Simulation summary

- LiInO2 [I41/amd], +2% biaxial strain in the (001) plane, other dimensions held: HSE06@PBE calculated smallest direct gap 3.826 eV
- ordered In0.25Al0.75P [P-43m, no. 215], in the InAl3As4 lattice: HSE06@PBE calculated band gap 2.41 eV
- Au2S [Pn-3m, no. 224]: GW (G0W0@PBE) calculated band gap 2.57 eV
- rock-salt ScS [Fm-3m, no. 225]: LDA volume 16.5 Å³ per atom; vs experiment: volume = 17.23 Å³/atom (diffraction)
- α-GeTe [R3m, no. 160]: rSCAN formation energy -0.03 eV per atom; vs experiment: formation enthalpy = -32.64 kJ/mol (298 K)
- antifluorite Na2Se: GW (G0W0@PBE) calculated smallest direct gap 3.561 eV
- LuPd2Sn [Fm-3m, no. 225]: LAK density of states within about 0.2 eV of the Fermi level 0.427 states/eV per atom, mean Fermi velocity 6.063 10⁵ m/s
- cubic BAs, +2.4% uniaxial strain parallel to [111]: GGA-PBEsol calculated smallest direct gap 2.795 eV; vs experiment: unstrained BAs (zinc blende, F-43m): smallest direct gap = 4.12 eV (300 K, spectroscopic ellipsometry)